## AlInSb2 (space group P3m1, No. 156), (0001) biaxial strain, ε = -2.25%
GW (G0W0@PBEsol) results
calculated direct gap Eg,dir: 0.943 eV

## SnZnHf4C2 (space group P-6m2, No. 187)
r2SCAN meta-GGA results
V/N: 16.8 Å³ per atom

## AuNa3Se2 (space group R-3c, No. 167)
MS-B86bl results
ΔHf: -0.92 eV per atom

## Pb3SnRh2 (space group Pn-3m, No. 224)
HSE06 hybrid DFT results
bulk elastic modulus: 94 GPa

## antiperovskite AlGd3C
HSE06 hybrid DFT results
min. optical phonon freq. at Γ (imag. as negative): 71.40 cm-1

## Al4Ir5Ge (space group P4/mmm, No. 123), +1% [110] uniaxial strain
WC results
calculated band gap: 0.00 eV

## fergusonite lanthanum niobate, (010) biaxial strain, ε = -2%
PET-OMAD-S (machine-learned potential) results
V/N: 13.7 Å³ per atom
measured: unstrained LaNbO4 (C2/c): volume 13.95 Å³/atom (diffraction)

## CdCa3O4 (space group Pm-3m, No. 221)
GGA-PBEsol results
bulk elastic modulus: 121 GPa

## WIrTiAl (space group F-43m), on the lattice of NbIrTiAl
r2SCAN+SOC results
magnetic moment: 0.44 μB per atom

## NbTaO2Br4I2 (space group Cm, No. 8), +1.6% [001] uniaxial strain
rVV10 results
V/N: 28.2 Å³ per atom

## cesium hexabromotellurate (Cs2TeBr6) (space group I4/mmm, No. 139)
r2SCAN meta-GGA results
min. optical phonon freq. at Γ (imag. as negative): 29.09 cm-1
directionally averaged lattice thermal conductivity κL at 300 K: 0.306 W/m-K
lattice thermal conductivity κ⊥ (normal to c) at 300 K: 0.306 W/m-K
κL,c(300 K): 0.306 W/m-K
mean phonon thermal conductivity κph at 300 K, excluding phonon-isotope scattering: 0.309 W/m-K

## BiAg5Ba2Se5S (space group Cm, No. 8)
BEEF-vdW results
V/N: 27.2 Å³ per atom

## ZrHfO (space group P3m1, No. 156)
MACE-MPA-0 (machine-learned potential) results
remark: without LO-TO splitting
highest phonon wavenumber at q = 0 (without LO–TO splitting): 336 cm-1

## SnIn2S (space group I-42d, No. 122), (001) biaxial strain, ε = +1.5%
GGA-PBEsol results
min. optical phonon freq. at Γ (imag. as negative): 37.75 cm-1

## PtTi2 (space group I4/mmm, No. 139)
GGA-PBEsol results
electrical resistivity at 300 K: 20.0 μΩ·cm

## Ag2PbS2 (space group P-3m1, No. 164)
GGA-PBEsol results
C33: 99.26 GPa
C44: 25.55 GPa
Poisson's ratio from the Hill-averaged bulk and shear moduli: 0.361
aggregate compressional wave velocity VP: 3.621 km/s
transverse wave speed cT in a polycrystalline solid: 1.688 km/s
Debye characteristic temperature from elastic data: 204.2 K

## RhMoHfTa (space group P4mm, No. 99), in the unit cell of TaNbMoRh
r2SCAN meta-GGA results
average nearest-neighbor distance: 2.743 angstrom
average Hf-site bond length (14 nearest neighbors): 2.964 angstrom

## Zr2N2Se (space group P63/mmc, No. 194), (0001) biaxial strain, ε = -1%
HISS results
V/N: 14.9 Å³ per atom

## Mo3Nb2Si (space group Cmmm, No. 65)
HSE06 hybrid DFT results
DOS within ~0.4 eV of EF: 0.547 states/eV per atom
modulus of rigidity (Hill average): 88.65 GPa
Young's modulus (Voigt–Reuss–Hill average): 236.2 GPa
maximum zone-centre phonon frequency ω_max of the modelled cell: 322.2 cm-1
energy of mixing ΔE_mix (reference states: Nb5Si and Mo5Si, both in space group Cmmm): -47.23 meV atom⁻¹
Poisson's ratio from the Hill-averaged bulk and shear moduli: 0.332

## Zr3In2Ga (space group P4/mmm)
HSE06 hybrid DFT results
DOS within ~0.2 eV of EF: 0.502 states/eV per atom

## Y4InZn (space group P4/mmm)
rSCAN results
remark: doubtful: it includes the strain energy of another functional's geometry
ΔHf: -0.33 eV per atom

## GaFe3Si2 (space group P6/mmm, No. 191), (0001) biaxial strain, ε = -0.8%
r2SCAN meta-GGA results
magnetic moment: 0.00 μB per atom

## Ca2STe (space group R-3m, No. 166)
LC-ωPBE results
calculated band gap: 6.75 eV

## A15 Ta3Ge
GGA-PBEsol results
DOS within ~0.2 eV of EF: 1.089 states/eV per atom

## CaPd2AgZn2 (space group P-3m1)
r2SCAN meta-GGA results
calculated density: 7.461 g/cm^3
average nearest-neighbor distance: 2.682 angstrom
cell parameter a: 4.369 angstrom
c: 6.617 angstrom
average Pd-site bond length (10 nearest neighbors): 2.835 angstrom

## AlCuMg2Se4 (space group I-42m, No. 121), (100) biaxial strain, ε = +1.5%
DD-r2SCANH results
calculated band gap: 3.22 eV

## AuCd-type PtMo
r2SCAN meta-GGA results
ΔHf: -0.35 eV per atom

## Y2MgN (space group P63/mmc, No. 194)
rev-vdW-DF2 results
DOS within ~0.2 eV of EF: 1.052 states/eV per atom

## Ag2SrBaP2 (space group P-3m1, No. 164)
PBEsol+SOC results
remark: without LO-TO splitting
highest phonon wavenumber at q = 0 (without LO–TO splitting): 241 cm-1

## Al5IrRh4 (space group P4/mmm, No. 123)
PET-OMat-S (machine-learned potential) results
modulus of rigidity (Hill average): 95.48 GPa
Young's modulus (Voigt–Reuss–Hill average): 246.5 GPa
C11: 300.6 GPa
C12: 144.7 GPa
C13: 146.1 GPa
C33: 294.2 GPa

## Be2Si2P3As (space group C2, No. 5)
N12 results
transverse wave speed cT in a polycrystalline solid: 4.971 km/s
Debye characteristic temperature from elastic data: 642.5 K

## AlNaSiSe4 (space group I-4, No. 82), in the unit cell of AgAlSiSe4
HSE06 hybrid DFT results
average nearest-neighbor distance: 2.356 angstrom
average Na-site bond length (4 nearest neighbors): 2.735 angstrom